Formula, Space group, System, Functional, Remark, Result, experimental value
chalcopyrite ZnGeAs2, I-42d, -3% uniaxial strain along [001], PBE, -, lattice constant a 5.812 Å; lattice constant c 11.03 Å; density 5.133 g/cm³; mean distance to the nearest neighbour 2.473 Å; shortest distance from As to its first shell of neighbours 2.471 Å; longest distance from As to its first shell of neighbours 2.478 Å, "unstrained ZnGeAs2 (chalcopyrite, I-42d): a = 5.67 Å (X-ray diffraction), density 5.32 g/cm³"
WMoTa2S8, P3m1, at 3 GPa, PBE+D3(BJ), -, lattice constant a 3.199 Å; lattice constant c 23.34 Å; density 7.212 g/cm³; mean distance to the nearest neighbour 2.423 Å; shortest distance from Ta to its first shell of neighbours 2.437 Å; longest distance from Ta to its first shell of neighbours 2.442 Å, -
InCsOS, Pmm2, at 1.5 GPa, PBE, -, lattice constant a 3.614 Å; lattice constant b 4.078 Å; lattice constant c 7.287 Å; density 4.574 g/cm³; mean distance to the nearest neighbour 2.393 Å; shortest distance from Cs to its first shell of neighbours 2.826 Å, -
Ta2W3MoN6, Amm2, +1.5% uniaxial strain along [010], PBE, -, lattice constant a 5.756 Å; lattice constant b 2.944 Å; lattice constant c 15.04 Å; density 14.24 g/cm³; mean distance to the nearest neighbour 2.200 Å; shortest distance from N to its first shell of neighbours 2.178 Å, -
PbSnSTe, R3m, -, PBE, -, lattice constant a 4.388 Å; lattice constant c 21.63 Å; density 6.707 g/cm³; mean distance to the nearest neighbour 3.018 Å; shortest distance from Sn to its first shell of neighbours 3.053 Å; longest distance from Sn to its first shell of neighbours 3.114 Å, -
Al3Ga2InSb6, P31m, -3.6% uniaxial strain along [0001], PBE, -, lattice constant a 7.722 Å; lattice constant c 7.019 Å; density 4.883 g/cm³; mean distance to the nearest neighbour 2.670 Å; shortest distance from In to its first shell of neighbours 2.810 Å; longest distance from In to its first shell of neighbours 2.831 Å, -
Ru3Ni, Pmmm, +1% biaxial strain in the (001) plane, PBEsol, -, lattice constant a 2.668 Å; lattice constant b 3.743 Å; lattice constant c 5.151 Å; density 11.68 g/cm³; mean distance to the nearest neighbour 2.538 Å; shortest distance from Ni to its first shell of neighbours 2.576 Å, -
In3BP4, P-43m, -, PBEsol, -, lattice constant a 5.533 Å; density 4.697 g/cm³; mean distance to the nearest neighbour 2.229 Å; shortest distance from P to its first shell of neighbours 2.046 Å; longest distance from P to its first shell of neighbours 2.046 Å, -
CuBa2TeO6, I4/mmm, +2% biaxial strain in the (110) plane, PBEsol, -, lattice constant a 5.661 Å; lattice constant c 8.487 Å; density 6.865 g/cm³; mean distance to the nearest neighbour 2.127 Å; shortest distance from O to its first shell of neighbours 1.929 Å; longest distance from O to its first shell of neighbours 2.115 Å, -
Ga3Ni2Gd, Cmcm, -, PBE+U, -, lattice constant a 9.609 Å; lattice constant b 7.879 Å; lattice constant c 5.171 Å, -
ordered Hf0.6Zr0.4N, C2/m, -, r2SCAN, -, lattice constant a 10.65 Å; lattice constant b 3.205 Å; lattice constant c 7.897 Å; density 11.16 g/cm³; mean distance to the nearest neighbour 2.244 Å; β of the conventional cell 119.6 °, -
Ge2VBiS5, P3m1, at 1.5 GPa, rVV10, -, lattice constant a 3.818 Å; lattice constant c 15.06 Å; density 4.939 g/cm³; mean distance to the nearest neighbour 2.620 Å; shortest distance from Ge to its first shell of neighbours 2.672 Å; longest distance from Ge to its first shell of neighbours 2.762 Å, -
Ge3Si5C4, P3m1, at 4.5 GPa, PBE, "doubtful: the k-mesh, or the interpolation on it, may be too coarse", lattice constant a 3.334 Å; lattice constant c 17.64 Å; density 3.973 g/cm³; mean distance to the nearest neighbour 1.993 Å; shortest distance from Si to its first shell of neighbours 1.868 Å; longest distance from Si to its first shell of neighbours 2.361 Å, -
SnGaMn6C2, P4/mmm, -, PBEsol, -, lattice constant a 5.380 Å; lattice constant c 3.802 Å; density 8.182 g/cm³; mean distance to the nearest neighbour 2.056 Å, -
stannite Cu2HgSiTe4, I-42m, -, r2SCAN, -, lattice constant a 6.152 Å; lattice constant c 11.85 Å; density 6.415 g/cm³; mean distance to the nearest neighbour 2.597 Å, "a = 6.092, c = 11.831 Å (tetragonal), density 6.551 g/cm³ (stannite, 300 K, X-ray)"
TaAgCs2S4, Fddd, +1.5% uniaxial strain along [100], PBEsol, -, lattice constant a 5.966 Å; lattice constant b 13.99 Å; lattice constant c 24.37 Å; density 4.460 g/cm³; mean distance to the nearest neighbour 2.633 Å; shortest distance from S to its first shell of neighbours 2.288 Å, "TaAgCs2S4 (Fddd): a = 5.976, b = 14.098, c = 24.61 Å (diffraction, on the paper's own axes)"
TiKSSe, Pmm2, -, LDA, -, lattice constant a 3.896 Å; lattice constant b 4.041 Å; lattice constant c 7.155 Å; density 2.919 g/cm³; mean distance to the nearest neighbour 2.503 Å, -
AlGa5N6, R3, -1.6% biaxial strain in the (0001) plane, r2SCAN, -, lattice constant a 5.409 Å; lattice constant c 15.60 Å; density 5.791 g/cm³; mean distance to the nearest neighbour 1.906 Å; shortest distance from Al to its first shell of neighbours 1.872 Å; longest distance from Al to its first shell of neighbours 1.895 Å, -
Os2EuSi2, Fddd, -, PBE+U, -, lattice constant a 6.051 Å; lattice constant b 10.19 Å; lattice constant c 12.68 Å, -
FeCd2ClBr5, P3m1, -2.25% biaxial strain in the (0001) plane, rVV10, -, lattice constant a 3.834 Å; lattice constant c 18.75 Å; density 4.976 g/cm³; mean distance to the nearest neighbour 2.720 Å; shortest distance from Cl to its first shell of neighbours 2.673 Å; longest distance from Cl to its first shell of neighbours 2.673 Å, -
MoHfN2, P-6m2, at 15 GPa, r2SCAN, -, lattice constant a 2.900 Å; lattice constant c 5.728 Å; density 12.04 g/cm³; mean distance to the nearest neighbour 2.172 Å; shortest distance from Hf to its first shell of neighbours 2.269 Å; longest distance from Hf to its first shell of neighbours 2.269 Å, -
Hg2CaSb2, I4/mmm, at 4 GPa, PBEsol, -, lattice constant a 4.174 Å; lattice constant c 14.61 Å; density 8.933 g/cm³; mean distance to the nearest neighbour 2.997 Å, -
SnCu2S3, Cc, -0.8% biaxial strain in the (100) plane, PBEsol, -, lattice constant a 6.626 Å; lattice constant b 11.33 Å; lattice constant c 6.567 Å; density 4.887 g/cm³; mean distance to the nearest neighbour 2.287 Å; shortest distance from Sn to its first shell of neighbours 2.406 Å, "SnCu2S3 (Cc): a = 6.65, b = 11.53, c = 6.66 Å (powder, on the paper's own axes); unstrained SnCu2S3 (monoclinic, Cc): density 4.708 g/cm³ (single crystal, X-ray density)"
MnCuO2, P-1, +1.2% biaxial strain in the (100) plane, PBEsol, -, lattice constant a 2.829 Å; lattice constant b 3.121 Å; lattice constant c 5.939 Å; density 5.533 g/cm³; mean distance to the nearest neighbour 1.854 Å; shortest distance from Cu to its first shell of neighbours 1.835 Å, "MnCuO2 (P-1): a = 2.88 Å (2 K, neutron powder diffraction, on the paper's own axes); unstrained MnCuO2 (crednerite, C2/m): density 5380 kg/m³"
Ru9Mn2Hf, R3m, -, PBE, -, lattice constant a 5.465 Å; lattice constant c 19.52 Å, -
InTlMg2H6, P4/mmm, -, PBE, -, lattice constant a 4.016 Å; lattice constant c 16.09 Å; density 4.784 g/cm³; mean distance to the nearest neighbour 2.171 Å; shortest distance from In to its first shell of neighbours 2.824 Å; longest distance from In to its first shell of neighbours 2.840 Å, -
InAlGa2Y2N6, P1, +1.6% biaxial strain in the (001) plane, PBE, -, lattice constant a 6.146 Å; lattice constant b 8.179 Å; lattice constant c 7.990 Å; density 5.248 g/cm³; mean distance to the nearest neighbour 2.023 Å; shortest distance from Ga to its first shell of neighbours 1.939 Å, -
PdCoSi2, P2_1, -1% biaxial strain in the (001) plane, PBEsol, -, lattice constant a 4.544 Å; lattice constant b 4.566 Å; lattice constant c 4.668 Å; density 7.599 g/cm³; mean distance to the nearest neighbour 2.373 Å; shortest distance from Co to its first shell of neighbours 2.337 Å, -
rock-salt SrTe, -, -2.4% biaxial strain in the (111) plane, PBEsol, -, lattice constant a 6.551 Å; density 5.091 g/cm³; mean distance to the nearest neighbour 3.276 Å; shortest distance from Te to its first shell of neighbours 3.276 Å; longest distance from Te to its first shell of neighbours 3.276 Å; strain normal to the (111) plane 2.214 %, "unstrained SrTe (NaCl type, Fm-3m): a = 6.66 Å (298 K); unstrained SrTe (rock-salt, Fm-3m): density 4.83 g/cm³"
Ge3N4, P31c, -2.25% uniaxial strain along [1-100], PBEsol, -, lattice constant a 8.102 Å; lattice constant c 5.976 Å; density 5.278 g/cm³; mean distance to the nearest neighbour 1.828 Å; shortest distance from N to its first shell of neighbours 1.820 Å; longest distance from N to its first shell of neighbours 1.851 Å, "unstrained Ge3N4 (P31c): a = 8.202, c = 5.941 Å (powder); unstrained Ge3N4 (α, P31c): density 5.25 g/cm³"
ordered Sn0.5Ge0.5, I-4m2, at 2 GPa, PBEsol, -, lattice constant a 5.397 Å; lattice constant c 3.006 Å; density 7.257 g/cm³; mean distance to the nearest neighbour 2.801 Å; shortest distance from Sn to its first shell of neighbours 2.801 Å; longest distance from Sn to its first shell of neighbours 3.006 Å, -
MnCdO2, R-3m, at 15 GPa, PBE, -, lattice constant a 3.172 Å; lattice constant c 15.60 Å; density 7.308 g/cm³; mean distance to the nearest neighbour 2.209 Å; shortest distance from O to its first shell of neighbours 2.170 Å; longest distance from O to its first shell of neighbours 2.327 Å, -